DFT results

beta-GaN, under uniaxial strain of +0.75% in the [111] direction by GFN1-xTB (tight binding) -> volume 13.0 Å³/atom; vs measured: unstrained GaN (P63mc): volume = 11.52 Å³/atom (diffraction)
TaTiCN in Imm2 by DFT-r2SCAN -> volume 10.7 Å³/atom
GePt3Si2Zr3 in #44 by DFT-r2SCAN -> volume 19.2 Å³/atom
BaGa3Zn in #119 by TM -> volume 21.2 Å³/atom
PdCo2InSb in P3m1 by DFT (LDA) -> volume 15.5 Å³/atom
BNaO4Zr in #82 by HISS -> volume 13.7 Å³/atom
cubic antiperovskite OPbSr3, (110)-plane biaxial strain: -1% by PET-OMAD-S (machine-learned potential) -> volume 26.4 Å³/atom; vs measured: unstrained OPbSr3 (Pm-3m): volume = 27.32 Å³/atom (diffraction)
TeZn in #186, under 1 GPa pressure by DFT (LDA) -> volume 26.2 Å³/atom; vs measured: TeZn (F-43m) at ambient pressure: volume = 28.22 Å³/atom (diffraction)
Cd6SSeTe4 in #156 by r2SCAN+rVV10 -> volume 25.4 Å³/atom
AuCuGe2Sr in #119, (001)-plane biaxial strain: +0.75% by MS-B86bl -> volume 20.2 Å³/atom
HfMo3S6Te2 in #156 by rVV10 -> volume 21.3 Å³/atom
GeRhTi in #194 by OFR2 -> volume 14.5 Å³/atom